First-principles data

AM05 predicts that Cs2PbTe2 (Ibam) (remark: doubtful: it includes the strain energy of another functional's geometry) has a formation enthalpy of -0.9 eV atom⁻¹.
DFT (r2SCAN) gives LaTlInSbSe4 (P2/m) (remark: doubtful: the gap is so narrow that the bands may be inverted) a direction-averaged hole mass mh (harmonic mean) of 0.335 m0.
DFT (PBEsol) gives AgIn6Sn (P4/mmm) (remark: without LO-TO splitting) a top zone-centre optical mode of 121 cm-1.
PET-OMat-S (machine-learned potential) predicts that Ta4SnC2As (P-6m2) has a formation enthalpy of -0.5 eV atom⁻¹.
LAK gives infinite-layer CaCuO2 (+3.6% shear strain between [001] and [100]) an electronic DOS in a window of about ±0.2 eV centered on the Fermi energy of 0.181 states/eV per atom, an avg. Fermi velocity vF of 6.589 10⁵ m/s, a strain energy per atom of 1.767 meV atom⁻¹ and a shear stress component of 1.368 GPa.
TASK predicts that Cs4SrCaMg2Bi4 (Fmm2) has a calculated E_gap of 2.2 eV.
hybrid DFT (HSE06) gives Rb2PuO2Cl4 (C2/m) a highest spin moment of any atom of 2.252 μ_B.
DFT (PBEsol) predicts that Rb2InBiI6 (R3) (remark: without LO-TO splitting) has a top zone-centre optical mode of 108 cm-1.
hybrid DFT (HSE06) predicts that Ga4GeSb2Se (I-42m) has a cell volume per atom of 27 Å³/atom.
DFT (PBEsol) gives Nb11V (Cmmm) a cell volume per atom of 17 Å³/atom.
hybrid DFT (HSE06) gives InGa3Al4N2Sb6 (Cm) a calculated lowest direct band-gap energy E_dir of 0.264 eV.
BLYP predicts that SrLaAu4Sn4 (P4mm) has a cell volume per atom of 28 Å³/atom.
SOGGA11 predicts that Cu2Al (I4/mmm) has an elastic stiffness c13 of 108.2 GPa, an elastic stiffness c33 of 176.0 GPa, an elastic stiffness c44 of 86.82 GPa and a Poisson's ratio (Voigt–Reuss–Hill average) of 0.388.
LAK predicts that RuPtP (F-43m) (-1% biaxial strain in the (110) plane) has an electronic DOS in a window of about ±0.2 eV centered on the Fermi energy of 0.316 states/eV per atom and an avg. Fermi velocity vF of 9.149 10⁵ m/s.
DFT (r2SCAN) predicts that BaSn5 (P6/mmm) has a length of lattice vector a of 5.397 Å, a c lattice constant of 7.235 Å, a calculated density of 6.651 g/cm³ and an avg. NN distance rNN of 3.140 Å. In the lab, it shows a = 5.37, c = 7.097 Å (hexagonal, single crystal, 300 K, single-crystal X-ray diffraction).
DFT (PBEsol) gives CuFeCl3I (P1) (remark: not the ground state) a highest spin moment of any atom of 3.538 μ_B.
PBE0-1/3 gives Sn4ZrS10 (P-3m1) a calculated lowest direct band-gap energy E_dir of 3.537 eV.
OFR2 predicts that TiV4Mo (F-43m) has a calculated E_gap of 0.0 eV.
BEEF-vdW predicts that Cr2Ga2Se5 (P-3m1) has a formation enthalpy of -0.5 eV atom⁻¹.
CHGNet 0.3.0+D3(BJ) (machine-learned potential) predicts that Xe (Im-3m) (+3.6% shear strain between [001] and [110]) has a strain energy per atom of 0.262 meV atom⁻¹ and a shear stress component of 0.018 GPa.
DFT (PBEsol) predicts that KSc2NbO6 (C2/m) (remark: doubtful) has a direction-averaged hole mass mh (harmonic mean) of 2.358 m0.
PET-OMat-S (machine-learned potential) gives Hf2Ta3N4 (P-3m1) an elastic stiffness c44 of 80.42 GPa, a Poisson's ratio (Voigt–Reuss–Hill average) of 0.355, an isotropic aggregate VP of 5.133 km/s, a S-wave velocity of the polycrystalline material of 2.433 km/s and a Debye temperature ΘD from the average sound velocity of 354.9 K.
DFT (PBEsol) predicts that RhPt3 (Pm-3m) (+2.4% biaxial strain in the (001) plane) has an electronic DOS in a window of about ±0.2 eV centered on the Fermi energy of 1.803 states/eV per atom, an avg. Fermi velocity vF of 3.388 10⁵ m/s, a strain energy per atom of 15.35 meV atom⁻¹ and an avg. in-plane stress (+ = tension) of 6.575 GPa.
DFT (PBEsol) gives MoWO6 (P4mm) a cell volume per atom of 14 Å³/atom.
rVV10 gives XeF2 (I4/mmm) (at 2 GPa) (remark: without LO-TO splitting) a top zone-centre optical mode of 458 cm-1.
hybrid DFT (HSE06) gives NiAgSn6 (P3) (remark: doubtful: it includes the strain energy of another functional's geometry) an energy per atom referenced to the R-3 atomic arrangement of 16.04 meV atom⁻¹.
HSE12 gives SrCaCu2O4 (I4/mmm) a calculated E_gap of 0.0 eV.
DFT (PBEsol) gives Ag2AuCu5 (Imma) a formation enthalpy of 0.0 eV atom⁻¹.
DFT (PBEsol) gives In5Ga2As7 (R3m) a formation enthalpy of -0.2 eV atom⁻¹.
DFT (r2SCAN) gives cubic Ag3PO4 (+0.8% uniaxial strain along [001]) a cell volume per atom of 14 Å³/atom. In experiments on unstrained Ag3PO4 (P-43n), the volume is 13.68 Å³/atom (diffraction).
DFT (PBEsol) gives Ti2GaN MAX phase (+1.5% uniaxial strain along [0001]) a cell volume per atom of 13 Å³/atom.
hybrid DFT (HSE06) predicts that A15 V3Au (Pm-3n) has a cell volume per atom of 14 Å³/atom. When V3Au (Pm-3m) is measured, the volume is 15.57 Å³/atom (diffraction).